DFT results

Compound	Space group	System	expt.	Theory	Formation energy from the elements [eV per atom]
MoPd3	R-3m	-	-	r2SCAN+rVV10	0.0
orthorhombic Mn2ScO4	Imma	-	-	r2SCAN	-2.7
cubic Ru2BeSi	Fm-3m	-	-	r2SCAN	-0.6
monoclinic Mg4ThTi5O16	Cm	-	-	r2SCANh	-3.2
tetragonal In2AsSe	P4/mmm	-	-	PBEsol	-0.3
rhombohedral Ag2Zn(CO3)2	R-3	-	-	HSE06	-1.1
monoclinic KNaMg2Si4O10F2	C2	-	-	r2SCAN	-3.1
tetragonal TiPd4In3	I4/mmm	-	-	r2SCAN	-0.6
tetragonal CaZn12	I4/mmm	without spin polarization	-	r2SCAN	-0.2
rhombohedral calcium nitride	R-3c	-	Ca3N2 (Ia-3): formation enthalpy -0.893 eV/atom (298 K, Barin thermochemical tables)	r2SCAN	-0.9
orthorhombic ZrS5	Cmcm	-	-	r2SCAN+D4	-0.8
Sr2ScSbO6	P21/c	-	-	HSE06	-2.8